Computed values

- ordered Ba₀.₅Sr₀.₅O (R-3m): HSE06 formation energy -2.6 eV/atom
- LuScNi₂B₈ (Amm2): r²SCAN shear modulus 156 GPa, Young's modulus 377 GPa
- LaGeAsO₆ (P312), temperature: 300, grain: 20: Boltzmann equation in PET-MAD, on a structure that the potential relaxed and DFT didn't share of the lattice thermal conductivity that is tunnelling between modes at 300 K by the Boltzmann equation in a learned potential 3 %, share of the heat-carrying phonons' scattering that is by four-phonon collisions at 300 K by the Boltzmann equation in a learned potential 3 %, free path beyond which half of the heat is carried at 300 K by the Boltzmann equation in a learned potential 18.4 nm, mean lattice thermal conductivity in grains of 20 nm at 300 K by the Boltzmann equation in a learned potential 4.52 W/(m K)
- ZrO₂ (zirconium oxide) (Pca2₁), temperature: 300: Boltzmann equation in PBEsol mean lattice thermal conductivity at 300 K by the Boltzmann equation in PBEsol 9.19 W/(m K) [expt.: ZrO2 (phase not stated): thermal conductivity 2 W/(m K) (ceramic, stabilised)]
- ScI₃ (scandium(III) iodide) (R-3): HSE06+D3 calculated least direct gap 3.23 eV, density 4.96 g/cm³ [expt.: density 4.7 g/cm³]
- Mg3TeO6 (R3): HSE06 calculated least direct gap 5.15 eV, calculated band gap with spin-orbit coupling 5.04 eV
- HfIr₂ (P6₃/mmc): GGA-PBE volume 17 Å³/atom
- AlWO₄ (C2/m): an independent-particle absorption spectrum (r2SCAN+rVV10, shifted to HSE06's gap) birefringence at 589 nm 0.519, refractive index at 589 nm 2.43, calculated height of the onset of absorption above the band gap 0.09 eV
- CsNbMoO₆ (Cc): r²SCAN calculated band gap 3.1 eV
- Pd₃Si (R-3c): GGA-PBEsol formation energy -0.6 eV/atom [expt.: Pd3Si (Pnma): formation enthalpy -253 kJ/mol (298 K)]
- Rb₂Ni₃S₄ (Fmmm): r²SCAN formation energy -0.9 eV/atom
- KTe (dipotassium ditelluride) (P6₃/mmc): r²SCAN volume 42 Å³/atom [expt.: volume 42.70 Å³/atom (diffraction)]
- CsHS (cesium bisulfide) (P4/nmm): time-dependent LDA main peak of electron energy loss by TDDFT 21.1 eV
- Li2GeTe2 (P-3m1): HSE06 calculated least direct gap 2.12 eV
- Cs2AgPbBr2Cl4 (I4/mmm): r2SCAN+rVV10 volume 32 Å³/atom
- Zr₄C₂NH (R-3m): r2SCAN+rVV10 formation energy -1.2 eV/atom
- CaCd2P2 (P-3m1): r²SCAN mean mass of the heavier carrier 0.48 mₑ
- KNaCd₂P₂ (Pmma): HSE06 calculated band gap 0.9 eV
- Pd5Ga3 (Cmmm): r2SCAN, from the optical spectrum plasma energy of the free electrons 4.73 eV
- CuGe2O3(PO4) (R3): r2SCAN+rVV10 formation energy -1.7 eV/atom
- Cs₃AsO₄ (caesium arsenate) (I-42m): r²SCAN (remark: without LO-TO splitting) highest zone-center phonon 782 cm-1
- Ta₄WTe₂ (I4/mmm): r2SCAN+rVV10 volume 21 Å³/atom
- NaLaPdO₃ (C2/m): a calculation of effective masses (r2SCAN on HSE06's structure, without spin-orbit coupling) holes' distance to the next band at their edge 0.08 eV, electrons' least distance to the next band, among the states near their edge 0.11 eV, holes' least distance to the next band, among the states near their edge 0.03 eV
- Ba2CaI6 (Immm): r2SCAN+rVV10 density 4.52 g/cm³, cohesive energy 3.63 eV/atom
- orthorhombic palladium monosilicide: r²SCAN plasma energy in r2SCAN 5.47 eV, resistivity at 300 K of a square wire 8 nm wide in r2SCAN 20.5 μΩ cm, phonon-limited resistivity at 77 K by Ziman's formula 2.37 μΩ cm, rise of the phonon-limited resistivity with temperature at 300 K in r2SCAN 0.367 % per K, Drude lifetime of the electrons at 300 K in r2SCAN 10.9 fs, ratio of the highest to the lowest resistivity by direction in r2SCAN 1.39
- Co₂Pd₂Be₃Al (P4/mmm): r²SCAN magnetic moment 0.0 μB/atom
- MgPdAl (P-62m): r²SCAN density 5.37 g/cm³, energy above competing phases 69 meV/atom, cohesive energy 3.73 eV/atom, states at Fermi level 0.33 per eV per atom
- CaPtN (P4/mmm): GGA-PBEsol density 8.53 g/cm³, states at Fermi level 0.33 per eV per atom
- K2AsP2 (Fmmm): an independent-particle absorption spectrum (r2SCAN+rVV10, shifted to HSE06's gap) limiting solar efficiency of a film 50 nm thick 17.5 %, birefringence at 589 nm 2.541, refractive index at 589 nm 3.14, calculated height of the onset of absorption above the band gap 0.20 eV
- NaZr2Te3 (R3m): r²SCAN calculated band gap 0.0 eV
- Pd6Zn2SiP (P4mm): GGA-PBEsol magnetic moment 0.0 μB/atom
- L12 HfAl3 (Pm-3m): GGA-PBEsol logarithmic mean energy of the phonons that couple 20.6 meV, London penetration depth without defects 32 nm, coherence length without defects 6581 nm, product of λ and the phonons' mean square energy 239 meV²